First-principles data

* BN (110) in F-43m, No. 216, 10.2 Å film: DFT-PBEsol theoretical smallest direct gap 2.951 eV [expt.: BN (hexagonal (h-BN), P63/mmc): smallest direct gap = 6.4 eV (film, 300 K, photocurrent spectroscopy)]
* A-type Sc2O3 (0001), 16.6 Å film: DFT-PBE theoretical smallest direct gap 4.055 eV [expt.: bulk Sc2O3 (Ia-3): optical gap = 5.65 eV (polycrystal, Tauc analysis of the UV absorption edge)]
* Cs2GeCl6 in Fm-3m, (111) surface, 5.7 Å film: HSE06@PBE theoretical smallest direct gap 3.803 eV
* W2SSe3 in P2/m, sheet, 2 layers: HSE06@PBE theoretical smallest direct gap 1.863 eV
* LaLuO3 in P3m1, No. 156: PBE+D3 theoretical smallest direct gap 4.409 eV [expt.: LaLuO3 (perovskite, Pnma): optical gap = 5.6 eV]
* LiAgCl2 in P4/mmm, No. 123: DFT-PBE theoretical smallest direct gap 3.756 eV
* MgSn5O6 in Pmm2, No. 25: PBEsol+D3(BJ) (remark: doubtful: the gap is so narrow that the bands may be crossed or inverted) theoretical smallest direct gap 1.519 eV
* GeSb2Se4 in R3m, No. 160, 2D form, 1 layer: HSE03 theoretical smallest direct gap 0.552 eV
* ordered In0.5Ga0.5S in R3m, No. 160, 2D form, 2 layers: PBE0@PBE theoretical smallest direct gap 2.938 eV
* 3R-MoSe2 in R3m, sheet, 3 layers: HSE06@PBE theoretical smallest direct gap 2.015 eV [expt.: bulk MoSe2 (P63/mmc): smallest direct gap = 1.55 eV (single crystal, 300 K, A exciton transition energy, exciton binding not added, piezoreflectance)]
* Mg2ZnO3 in Immm, No. 71: DFT-PBEsol theoretical smallest direct gap 3.209 eV
* GaAl3As3Sb in Cm: PBE0@PBE theoretical smallest direct gap 2.363 eV
* alpha-cristobalite-like CO2 in P41212, (001) surface, 4.2 Å film: WC theoretical smallest direct gap 4.996 eV
* Sc3Ga2N5 in I4/mmm, (110) surface, 8.8 Å film: DFT (LDA) theoretical smallest direct gap 0.677 eV
* Mg2SnZnO4 in I4mm, No. 107: DFT-PBEsol theoretical smallest direct gap 2.256 eV
* CuI in P3m1, No. 156: PBE+D3(BJ) theoretical smallest direct gap 1.628 eV [expt.: CuI (F-43m): band gap = 2.95 eV]
* rock-salt SnTe (001) in Fm-3m, No. 225, 15.7 Å film: DFT-HSE06 theoretical smallest direct gap 0.482 eV [expt.: bulk SnTe (Fm-3m): band gap = 0.3 eV (0 K)]
* HfS2 in P63/mmc, No. 194, 2D form, 2 layers: LDA+SOC theoretical smallest direct gap 1.051 eV
* LiI, thin (110)-oriented layer, about 10 Å thick, with Ag for the outermost Li: HSE03 theoretical smallest direct gap 2.622 eV
* KSr2AsI2 in P-6m2, No. 187: DFT-PBEsol theoretical smallest direct gap 0.976 eV
* InTaS2Se2 in Pm, No. 6, 2D form, 1 layer: DFT-HSE06 theoretical smallest direct gap 0.831 eV
* CuBS2 in I-42d, No. 122: DFT-HSE06 theoretical smallest direct gap 2.772 eV [expt.: band gap = 3.61 eV (powder, UV-Vis diffuse reflectance)]
* Ga3PAsSb in Imm2: HSEsol theoretical smallest direct gap 1.164 eV
* 3R-MoS2, 2D form, 1 layer: HSE06@PBE (remark: doubtful: the step to a band edge, which was taken from another method's bands, may not hold here) theoretical smallest direct gap 2.445 eV